DFT results

At the PBE level, T-lanthanum copper oxide (I4/mmm) (+2.4% biaxial strain parallel to (110)) shows a density of states N(E) averaged over approximately EF ± 0.2 eV of 0.164 states/eV per atom, an E_strained − E_unstrained of 10.59 meV/atom and an average of the two in-plane principal stresses (tension taken as positive) of 4.994 GPa.

At the PBEsol level, trigonal ordered In0.5Al0.5N (P3m1) (+1% biaxial strain parallel to (11-20)) (remark: doubtful) shows a mean clamped-ion dielectric constant of 6.532.

At the r2SCAN level, a nanosheet of RuPO3 shows a maximum spin magnetic moment on a single atom of 0.000 μB.

At the SevenNet-l3i5 (machine-learned potential) level, trigonal ordered Hg0.5Zn0.5Se (P3m1) shows an elastic stiffness constant C44 of 13.62 GPa, an isotropic Poisson ratio (VRH) of 0.351, a longitudinal acoustic velocity (polycrystalline average) of 3.275 km s⁻¹, a transverse sound velocity vt of the polycrystalline aggregate of 1.568 km s⁻¹ and a Debye characteristic temperature from elastic data of 174.7 K.

According to r2SCAN, trigonal CdCl2 (cadmium(II) chloride) (P-3m1) has a calculated E_gap of 4.11 eV. In the lab, CdCl2 (phase not stated) shows a band gap of 6.7 eV (35 K, approximate, onset of interband transition above exciton peak, reflectance).

At the PBE level, NaLaHf2O6 (I-42m) shows a formation enthalpy of -3.28 eV/atom.

At the PBEsol level, NbCoAl2 (I-4m2) shows a formation enthalpy of -0.23 eV/atom.

According to HSE06@PBE, orthorhombic Ta2O5 (tantalum(V) oxide) (Pmmn) has a calculated E_gap of 4.09 eV. Experimentally, Ta2O5 (Amm2) has a band gap of 4.0 eV (powder, diffuse reflectance).

At the PBE level, rhombohedral NaBiO2 (R-3m) shows a calculated E_gap of 1.00 eV.

At the r2SCAN level, rhombohedral ordered HgTe0.5S0.5 (R-3m) (at the lattice parameters of Pb2TeS) shows a density of states N(E) averaged over approximately EF ± 0.2 eV of 0.621 states/eV per atom and an average vF of 4.163 10⁵ m/s.

According to PBE+U, CoCO3 (R-3c) (+1.5% uniaxial strain along [0001]) has a net magnetic moment μ of 0.00 μ_B/atom.

At the PBEsol level, orthorhombic ordered ScHf2.5Zr0.5N (Amm2) shows an a of 9.502 Å, a length of lattice vector b of 3.165 Å, a unit cell dimension c of 11.98 Å, a mass density of 10.15 g cm⁻³, a mean nearest-neighbor separation of 2.352 Å and a d_min(Hf–first shell) of 2.166 Å.

At the PBE level, ZnO (zinc(II) oxide) (uniaxial [11-20] strain of +1%) shows an atomic volume of 12.4 Å3/atom. Experimentally, unstrained ZnO (P63mc) has a volume of 11.90 Å³/atom (298 K, diffraction).

According to r2SCAN, orthorhombic InCu3O2 (Pmma) has an atomic volume of 15.4 Å3/atom.

At the r2SCAN+SOC level, rhombohedral ThGa2C (R-3m) shows a density of states N(E) averaged over approximately EF ± 0.4 eV of 0.377 states/eV per atom.

At the PBE level, rhombohedral MgSnO2 (R3m) shows a formation enthalpy of -1.73 eV/atom.

According to SevenNet-l3i5 (machine-learned potential), CaSnZr2Se6 (P4/mmm) has an atomic volume of 29.0 Å3/atom.

According to HSE06@PBE, orthorhombic GaNbO4 (gallium orthoniobate) (Cmmm) (+1.5% (001) biaxial strain, out-of-plane dimension fixed) has a calculated Eg (direct) of 3.438 eV.

According to PBE, GeSi2O6 (C222) (-0.8% uniaxial strain along [100]) has a longest Si bond length in the first coordination shell of 1.627 Å and a mean lateral strain ε_lat of 0.280 %.

At the PET-OMat-S (machine-learned potential) level, hexagonal ordered Ta0.5Nb0.5C (P-6m2) (+2.4% (11-20) biaxial strain, out-of-plane dimension fixed) shows an E_strained − E_unstrained of 26.79 meV/atom and an average of the two in-plane principal stresses (tension taken as positive) of 14.50 GPa.

At the PBE level, Ba2TiRuO6 (P4/mmm) shows a mass density of 6.581 g cm⁻³, a mean nearest-neighbor separation of 2.172 Å, an a of 4.019 Å, a unit cell dimension c of 8.118 Å and a minimum Ru–neighbor distance d_min of 2.009 Å.

According to r2SCAN, a sheet of SnScSbTe4 (remark: doubtful) has an ionisation energy of 4.58 eV.

At the LDA level, orthorhombic TaNbO5 (Pmn2_1) (-3% biaxial strain parallel to (001)) shows an atomic volume of 13.1 Å3/atom.

At the LDA level, hexagonal BiTeCl (bismuth telluride chloride) (P6_3mc) shows an atomic volume of 30.7 Å3/atom.

At the PBEsol level, O3-type sodium cobalt oxide (uniaxial [1-100] strain of +3%) shows an effective mass of electrons of 1.10 m₀.

According to PW91, orthorhombic Cd3PBi (Cmme) (under an applied pressure of 0.5 GPa) (remark: doubtful) has a density of states N(E) averaged over approximately EF ± 0.2 eV of 0.327 states/eV per atom.

According to r2SCAN, Ruddlesden-Popper Sr2TiO4 (I4/mmm) (+2% uniaxial strain along [100]) has a unit cell dimension c of 12.54 Å, a mass density of 4.929 g cm⁻³, a mean nearest-neighbor separation of 2.111 Å, a d_min(O–first shell) of 1.941 Å, a longest O bond length in the first coordination shell of 1.986 Å and a mean lateral strain ε_lat of -0.433 %. Measurements on unstrained Sr2TiO4 (I4/mmm) find a = 3.884, c = 12.589 Å (295 K, powder XRD) and a density of 4.7 g/cm³.

According to PBEsol, tetragonal Fe3Pt2 (I4/mmm) has a formation enthalpy of -0.08 eV/atom.

At the SevenNet-0 (machine-learned potential) level, monoclinic ordered In0.25Ga0.375Al0.375N (Cm) shows a formation enthalpy of -0.65 eV/atom.

At the GW (G0W0@PBE) level, trigonal HfSSe (P-3m1) shows a calculated Eg (direct) of 2.407 eV.

At the LDA level, PtNi3Si4 (R3) (+2.4% uniaxial strain along [0001]) shows a calculated E_gap of 0.00 eV.

According to PBEsol, hexagonal Ge3As4 (P6_3/m) has a mass density of 4.669 g cm⁻³, a mean nearest-neighbor separation of 2.471 Å, an a of 10.27 Å, a unit cell dimension c of 4.029 Å and a mean bond length between the As site and its 3 nearest neighbours of 2.486 Å.